Computed values

ScTaNb2Mn2 [Imm2, #44], P = 5 GPa; GGA-PBEsol; volume per atom: 15.5 Å3/atom
AuIn3 [P4/mmm, #123]; MACE-MPA-0 (machine-learned potential) (remark: doubtful: it relaxed to a cell whose proportions differ from the given one's by over 8%); formation energy: -0.08 eV atom⁻¹
YBiIn2O6 [P-3m1, #164], +4.5% (0001) biaxial strain; SevenNet-l3i5 (machine-learned potential); E(ε) − E(0): 32.17 meV per atom; mean biaxial stress (tension positive): 6.914 GPa
GeZrO3 [I4/m], at 1.5 GPa; HSE06@PBE; calculated direct band gap: 2.795 eV
Li3AuB4C4 [P2/m]; GGA-PBE; volume per atom: 8.7 Å3/atom
In3GaS4, 2D form, -0.5% in-plane biaxial strain; GGA-PBEsol (remark: doubtful); E_vac − E_VBM: 6.45 eV
HgCdTe2 [R3m]; optB88-vdW (remark: doubtful); density of electronic states g(E) within roughly 0.2 eV on either side of the Fermi level: 0.069 states/eV per atom
K3GaP2 [C2/c, #15]; WC; electron effective mass m*: 0.33 m₀
ReSnS2Se2 [P3m1], at 1.5 GPa; PBE+D3(BJ); volume per atom: 20.3 Å3/atom
Lu2InGaO6 [P-3m1, #164]; GGA-PBEsol (remark: doubtful); mean electronic dielectric constant ε∞: 5.058; n_avg (long-wavelength limit, mean over directions): 2.249
NiAs-type chromium(II) selenide; LDA (remark: not the ground state); magnetic moment: 1.93 μB per atom
marcasite-type iron diselenide [Pnnm, #58], uniaxial strain ∥ [001]: +3%; MACE-MPA-0 (machine-learned potential); volume per atom: 16.6 Å3/atom [observed: unstrained FeSe2 (Pnnm): volume 16.51 Å³/atom (148 K, diffraction)]
Sn2CO2 [I-4m2, #119]; GGA-PBE; volume per atom: 15.1 Å3/atom
silicon ditelluride (SiTe2), 2D form; MACE-MPA-0 (machine-learned potential) (remark: without LO-TO splitting); top zone-centre optical mode: 248 cm⁻¹
Li2SbNbO6 [P4/mmm, #123]; GGA-PBEsol (remark: doubtful); hole effective mass (harmonic mean over directions): 1.596 m₀
W4MoC5 [Cm, #8], uniaxial strain ∥ [010]: -3%; r²SCAN; density of electronic states g(E) within roughly 0.2 eV on either side of the Fermi level: 0.141 states/eV per atom; E(ε) − E(0): 20.07 meV per atom; uniaxial stress (tension positive): -20.79 GPa